DFT results

NbSe2, ultrathin sheet
functional: GGA-PBEsol
workfunction: 4.97 eV

Al2AsSb (R3m), +0.75% biaxial strain in the (0001) plane
functional: PBE+D3(BJ)
volume per atom: 26.1 Å^3/atom

LiSbF4 (R-3m)
functional: GGA-PBE
C33: 50.83 GPa
C44: 27.25 GPa
νH: 0.372
polycrystalline longitudinal sound velocity: 4.067 km/s
transverse elastic wave velocity in the polycrystal: 1.836 km/s
Debye temperature from elastic wave velocities: 258.8 K

PtPd (Fd-3m)
functional: GGA-PBEsol
remark: doubtful
average DOS within approximately ±0.4 eV of the Fermi level: 1.536 states/eV per atom

CSi5N8 (I-4), -1.5% uniaxial strain along [001]
functional: HSE06@PBE
theoretical smallest direct gap: 4.066 eV

ZnCdMg2O4 (P4/mmm), P4mm order with 57% unlike pairs
functional: MACE-MPA-0 (machine-learned potential)
E_rel (reference: P4mm ordering, 29% unlike pairs): 3.320 meV atom⁻¹

MnGe3S2Se2 (Imm2)
functional: GGA-PBE
magnetization M: 0.62 μ_B/atom

AlIn2PSb2 (P3m1)
functional: GGA-PBE
D_calc: 4.758 g/cm3
mean nearest-neighbour distance: 2.649 Å
a-axis length: 4.433 Å
lattice constant c: 10.89 Å
Al-site bond length averaged over the 4 nearest neighbours: 2.699 Å

2H-SiC, at 12 GPa, started as wurtzite
functional: non-SCC DFTB (tight binding)
volume per atom: 10.1 Å^3/atom
experiment: SiC (P63mc) at ambient pressure: volume 10.34 Å³/atom (diffraction)

HfGeO4 (P-4m2), at 3 GPa
functional: GGA-PBE
volume per atom: 10.7 Å^3/atom
experiment: HfGeO4 (I41/a) at ambient pressure: volume 10.34 Å³/atom (diffraction)

Zn4MgS5 (R3m), at 16 GPa
functional: LDA
volumetric strain: -13.49 %

MgGeN2 (R3m)
functional: revPBE+D3(BJ)
C44: 43.51 GPa